the study of adsorption in HSE06 (starting from r2SCAN's structures) gives the (010) surface of Zr3TaC4 in Cmmm an adsorption energy of H by HSE06 of -0.45 eV. r2SCAN+rVV10 predicts that cubic Tb3AsSe3 in Pm-3m has a density of 6.92 g/cm³ and an energy above competing phases of 89 meV/atom. r2SCAN gives hexagonal Re3LiN6 in P6_3/mcm a shear modulus of 63 GPa and a Young's modulus of 160 GPa. r2SCAN gives orthorhombic Cu2NaRbO4 in Pnma a shear modulus of 18 GPa and a Young's modulus of 46 GPa. r2SCAN predicts that rhombohedral aluminum molybdate (Al2Mo3O12) in R-3c has a density of 3.25 g/cm³, an energy above competing phases of -26 meV/atom and a cohesive energy of 5.88 eV/atom. r2SCAN gives cubic Ga3Rh4Mn (100) in Fd-3m a surface energy of 2.16 J/m2. r2SCAN gives Hf2Ta13Hg3 in Cmm2 a volume of 18.9 Å³/atom. r2SCAN gives a neutral rhodium-site vacancy in hexagonal Rh53Gd25 in P-6m2 (Rh-rich) a formation energy of 1.17 eV. HSE06 gives orthorhombic Sn3O2Br2 in Cmcm a theoretical least direct gap of 2.32 eV and a theoretical band gap with spin-orbit coupling of 2.31 eV. r2SCAN predicts that tetragonal Co5Fe4LaSi4 in I4/mcm has a bulk modulus of 158 GPa. r2SCAN predicts that the (101) surface of Bi2PtO4 in P4/ncc has a surface energy of 0.47 J/m2. r2SCAN+D4 gives monoclinic hafnium tritelluride (HfTe3) in P2_1/m a volume of 29.5 Å³/atom. r2SCAN gives rhombohedral KTiO4H3 (10-11) in R-3 a surface energy of 0.26 J/m2. r2SCAN predicts that trigonal Cu2CaSe2 (01-13) in P-3m1 has a surface energy of 0.38 J/m2. r2SCAN+U gives orthorhombic VCa3O4 in Cmmm a formation energy of -2.97 eV/atom. r2SCAN gives ZnSi7P2 in I-4m2 a formation energy of -0.13 eV/atom. r2SCAN gives triclinic TcNb7ScCuO21 in P1 a net magnetic moment of 0.00 μB/atom. r2SCAN gives hexagonal SnNi2Sb (11-22) in P-6m2 (remark: on (11−22), next to Ni) a barrier to splitting gaseous H2 in r2SCAN of 0.09 eV, a barrier to splitting adsorbed H2 in r2SCAN of 0.35 eV, a transition-state energy for splitting H2 in r2SCAN of 0.09 eV and an energy of H2's fragments side by side in r2SCAN of 0.03 eV. r2SCAN predicts that a neutral oxygen-site vacancy in orthorhombic W4Cu2O11Te2 in Immm has a change of the net moment by a vacancy of 0.00 μB. r2SCAN+rVV10 gives rhombohedral Be4CdTe5 in R3m a density of 5.31 g/cm³ and a cohesive energy of 3.36 eV/atom. HSE06 gives rhombohedral SrBON in R3c a theoretical band gap of 4.73 eV. r2SCAN predicts that tetragonal W10Pb9BaO40 in I-4 has a hole self-trapping energy of 0.36 eV and a depth of the self-trapped hole's level of 1.10 eV. r2SCANh predicts that Cu15BeB16PSe31 in P1 has an energy above competing phases of 39 meV/atom. r2SCAN+DMFT at 600 K with a fixed double counting, paramagnetic predicts that HfTaCo5Ni in Immm (double counting: fixed, kelvin: 600) has a paramagnet's gap by DMFT of 0.0 eV. r2SCAN+rVV10 gives Cd4ZnTe5 in I-4 a bulk modulus of 44 GPa. r2SCAN predicts that tetragonal Pt8Mo (100) in I4/mmm has a surface energy of 2.08 J/m2. r2SCAN predicts that BaBr2F8 in I-4 has a depth of the self-trapped hole's level of 3.21 eV, a hole self-trapping energy of 1.34 eV and a hole hopping barrier of 0.55 eV. r2SCAN+rVV10 predicts that monoclinic CdPbI4 (110) in P2_1/c has a surface energy of 0.19 J/m2. r2SCAN gives monoclinic Ta4TiAlLa4TlO20 in P2_1 a shear modulus of 69 GPa and a Young's modulus of 178 GPa. PBEsol predicts that monoclinic lead metavanadate (PbV2O6) in C2/m has a formation energy of -2.16 eV/atom. When PbV2O6 (Pnma) is measured, the formation enthalpy is -2.121 eV/atom (room-temperature solution calorimetry). r2SCAN+rVV10 gives rhombohedral AlGa2S4 in R-3m a net magnetic moment of 0.00 μB/atom. r2SCAN+U predicts that MnV2(PO4)2 in P21/c has a density of 3.76 g/cm³ and an energy above competing phases of 32 meV/atom.